Simulation summary

Hg4Zn3Se2Te5 (space group R3m), +1.6% biaxial strain in the (11-20) plane; PET-OMAD-S (machine-learned potential) (remark: without LO-TO splitting); highest optical phonon frequency at Γ: 205 1/cm
ordered In0.75Al0.25 (space group Cmmm); DFT (PBEsol); lowest optical phonon frequency at Γ (imaginary shown as negative): -27.95 1/cm
Mg3CdTe4 (space group P-43m); HSE06 hybrid DFT; calculated electronic band gap: 2.70 eV; vs observed: Mg3CdTe4 (alloy, F-43m): band gap = 2.8 eV (film)
Ti3Hf (space group Amm2); PET-OMat-S (machine-learned potential); E_form: 0.04 eV/atom
TlNaTeBr4Cl2 (space group C2); HSE06 hybrid DFT; average volume per atom: 36.4 Å^3/atom
NbRhCo3Ni (space group R3m); PET-OMat-S (machine-learned potential); average volume per atom: 12.4 Å^3/atom
TeSe2 (space group C2), -1.5% biaxial strain in the (010) plane; DFT-LDA (remark: doubtful: it relaxed to a cell whose proportions differ from the given one's by over 8%); strain energy per atom: 3.811 meV per atom; half-trace of the in-plane stress tensor (compression negative): -1.537 GPa
FrCsPb2F6 (space group Fm-3m); DFT (PBEsol); average volume per atom: 22.4 Å^3/atom